| compound | symmetry | method | result | experiment |
|---|---|---|---|---|
| hexagonal LiBeN | P6₃/mmc | r2SCAN+rVV10 | mean atomic volume 8 Å^3/atom | LiBeN (P21/c): volume 8.58 Å³/atom (diffraction) |
| tetragonal Li₅GaSe₄ | I-42m | DFT-HSE06 | mean atomic volume 20 Å^3/atom | - |
| tetragonal LuBi₂O₄Cl | P4/mmm | DFT-PBE | calculated Eg (direct) 1.63 eV | - |
| rhombohedral NiFe₂TiO₆ | R3 | DFT-HSE06 | magnetization M 0.8 μB per atom | - |
| triclinic ordered PdSe₀.₅S₁.₅ | P1 | r2SCAN, on the structure from r2SCAN+rVV10 | ion-clamped dielectric constant from the r2SCAN meta-GGA 12.02 | - |
| monoclinic Y₃Sc₅O₁₂ | Pm | DFT-r2SCAN | magnetization M 0.0 μB per atom | - |
| tetragonal Ta₂RhIrSn₂ | P-4m2 | r2SCAN+rVV10 | mean atomic volume 19 Å^3/atom | - |
| hexagonal KLiSiF₆ | P6₃mc | r2SCAN0 | enthalpy of formation -3.5 eV atom⁻¹ | - |
| CsCuTe4 | Cmcm | DFT-PBE | mean atomic volume 36 Å^3/atom | - |
| monoclinic VO(OH)₂ (oxovanadium(IV) hydroxide) | C2/c | DFT-r2SCAN | enthalpy of formation -1.8 eV atom⁻¹ | - |
| orthorhombic Li₅Co₃O₈ | F222 | r2SCAN+U | mean atomic volume 8 Å^3/atom | - |
| ThGeTe | Pnma | r2SCAN+rVV10 | magnetization M 0.0 μB per atom | - |
| ThMg2 | Fd-3m | anisotropic Eliashberg theory in PBEsol | superconducting transition temperature from anisotropic Eliashberg theory 1.4 K | - |
| RbAuF2 | I4/mcm | DFT-r2SCAN | mean atomic volume 20 Å^3/atom | - |
| cubic TiAs (titanium monoarsenide) | Fm-3m | DFT-PBE | enthalpy of formation -0.8 eV atom⁻¹ | TiAs (P63/mmc): formation enthalpy -149.7 kJ/mol |
| OsSbO4 | C2/c | DFT-r2SCAN | mean atomic volume 12 Å^3/atom | - |
| Rb2Ba4Si2O9 | I4/m | DFT-r2SCAN | enthalpy of formation -2.9 eV atom⁻¹ | - |
| monoclinic Ca₂MnOsO₆ | P2₁/c | r2SCAN+U | theoretical density 6.13 g/cc; energy above the convex hull of competing phases -13 meV atom⁻¹ | - |
| LaZn | Cmcm | DFT-r2SCAN | magnetization M 0.1 μB per atom | - |
| monoclinic FeTiS₂ | P2₁/m | DFT-PBE | largest local moment 2.51 μB; saturation magnetic polarisation Js 0.00 T; magnitude of the spin polarisation P at the Fermi energy 0.0 %; energy change from FM to the most stable non-FM ordering -14 meV per magnetic atom | - |
| monoclinic Ba₂CoSbO₆ | C2/m | DFT-r2SCAN | magnetization M 0.0 μB per atom | - |
| orthorhombic Sr₃TeO₄I₂ | Amm2 | r2SCANh | magnetization M 0.0 μB per atom | - |
| rhombohedral FeNbMoO₇ | R3 | DFT-r2SCAN | largest local moment 3.65 μB; saturation magnetic polarisation Js 0.00 T; energy change from FM to the most stable non-FM ordering -19 meV per magnetic atom | - |
| orthorhombic Mn₂FeOF₅ | Pca2₁ | r2SCAN+U | largest local moment 4.23 μB; saturation magnetic polarisation Js 0.00 T | - |
| hexagonal BiI₃ (bismuth iodide) | P6₃22 | DFT-PBE | enthalpy of formation -0.4 eV atom⁻¹ | BiI3 (R-3): formation enthalpy -150.7 kJ/mol (298 K) |
| SrC2O2N2 | C2 | r2SCAN+rVV10 | enthalpy of formation -1.3 eV atom⁻¹ | - |
| rhombohedral LiCrO₂ (lithium chromite) | R3m | r2SCAN+U | mean atomic volume 9 Å^3/atom | LiCrO2 (R-3m): volume 8.76 Å³/atom (diffraction) |
| trigonal Zr₂OCl | P-3m1 | r2SCAN+rVV10 | mean atomic volume 19 Å^3/atom | - |
| triclinic TlInGe₂Se₆ | P1 | DFT-HSE06 | calculated Eg (direct) 2.80 eV | TlInGe2Se6 (trigonal, R3): band gap 2.38 eV |
| orthorhombic Fe₅O₆(OH)₂ | Imm2 | DFT-r2SCAN | theoretical density 4.56 g/cc; energy above the convex hull of competing phases 73 meV atom⁻¹; cohesive energy 4.85 eV atom⁻¹; DOS at EF 0.09 per eV per atom | - |
| Cs2CdPdCl6 | I4/mmm | r2SCAN+rVV10 | enthalpy of formation -1.6 eV atom⁻¹ | - |
| hexagonal LiNiI₃ | P6₃22 | r2SCAN+rVV10 | mean atomic volume 29 Å^3/atom | - |